First-principles data

- TaSn2Pt2S10 (C2/m): r2SCAN+D3(BJ) volume 20.9 Å³/atom
- Pd3Mg7 (Im-3m, No. 229): r2SCAN formation energy -0.41 eV/atom
- VRh (Cmmm, No. 65), (001) in-plane biaxial strain of -1%: PBEsol volume 13.0 Å³/atom; vs experiment: unstrained VRh (P4/mmm): volume 13.58 Å³/atom (diffraction)
- CoAg4Cu5 (P3m1, No. 156): PET-OMat-S (machine-learned potential) volume 14.3 Å³/atom
- SrRu2GeAs (Fmm2, No. 42), Fmm2 configuration: r2SCAN density of states within about 0.4 eV of the Fermi level 0.451 states/eV per atom, energy relative to the I4mm order 0.107 meV/atom
- ordered Ba0.5Sr0.5O (P4/mmm, No. 123): r2SCAN shear modulus (Hill average) 45.61 GPa, Young's modulus (Hill average) 115.6 GPa, elastic constant C11 141.9 GPa, elastic constant C12 57.58 GPa, elastic constant C13 48.61 GPa
- Ir5CoAl4 (P4/mmm, No. 123): PBEsol lattice constant a 2.971 Å, lattice constant c 14.98 Å, density 14.17 g/cm³, mean distance to the nearest neighbour 2.561 Å, shortest distance from Al to its first shell of neighbours 2.541 Å, longest distance from Al to its first shell of neighbours 3.037 Å
- La5InSe4 (I4/m), +1% uniaxial strain along [110]: PBEsol volume 28.7 Å³/atom
- TiVSn2S8 (P-3m1, No. 164), (0001) in-plane biaxial strain of -1.2%: rVV10 lattice constant a 3.536 Å, lattice constant c 23.29 Å, density 3.904 g/cm³, mean distance to the nearest neighbour 2.511 Å, shortest distance from V to its first shell of neighbours 2.442 Å, longest distance from V to its first shell of neighbours 2.442 Å
- Mg3Hg4Se7 (R3m, No. 160), R3m ordering, 29% unlike pairs: HSE06 formation energy -0.78 eV/atom
- Ti6PdSe2 (P-62m), on the lattice of Zr6PdSe2: HSE06 theoretical band gap 0.00 eV
- Mg2SeS (P-4m2), -2% uniaxial strain along [100]: PBEsol (remark: doubtful) hole mass (harmonic mean over directions) 0.578 m_e
- Hf5C4N (R-3m): HSE06 volume 12.3 Å³/atom
- GaIn3P2Sb2 (Pm, No. 6): r2SCAN+rVV10 reflectance at 589 nm 37.80 %, refractive index at 589 nm 4.071, extinction coefficient at 589 nm 0.684, refractive index at 193 nm 1.040, extinction coefficient at 193 nm 2.374
- Cr2Ru3Ga (P4/mmm, No. 123): SevenNet-0 (machine-learned potential) lowest optical phonon at the zone centre (negative if imaginary) 71.90 cm⁻¹
- lithium tetraselenophosphate (Pmn2_1, No. 31), (010) in-plane biaxial strain of -1.6%: r2SCAN (remark: doubtful) hole mass (harmonic mean over directions) 1.300 m_e
- Ag3ZrSe4 (Pc): PBEsol formation energy -0.36 eV/atom
- CuZnGaSe3 (Cm, No. 8): r2SCAN formation energy -0.62 eV/atom
- hafnium silicon telluride (P4/nmm, No. 129): rVV10 density of states within about 0.2 eV of the Fermi level 0.240 states/eV per atom
- W3OsS4 (P-1, No. 2): r2SCAN+rVV10 theoretical band gap 0.00 eV
- C48H20Cl4 (P-1, No. 2), at a pressure of 2 GPa: rVV10 volume 9.3 Å³/atom; vs experiment: C48H20Cl4 (P-1) at ambient pressure: volume 10.75 Å³/atom (200 K, diffraction)
- LaNiBi2 (P4/nmm, No. 129): MACE-MPA-0 (machine-learned potential) volume 26.6 Å³/atom
- RhGa2 (P4/mmm, No. 123), cell parameters taken from CoGa2: LDA density of states within about 0.2 eV of the Fermi level 0.381 states/eV per atom, mean Fermi velocity 8.295 10⁵ m/s
- NaBaHgBi (F-43m, No. 216): MS2 (remark: doubtful) hole mass (harmonic mean over directions) 0.194 m_e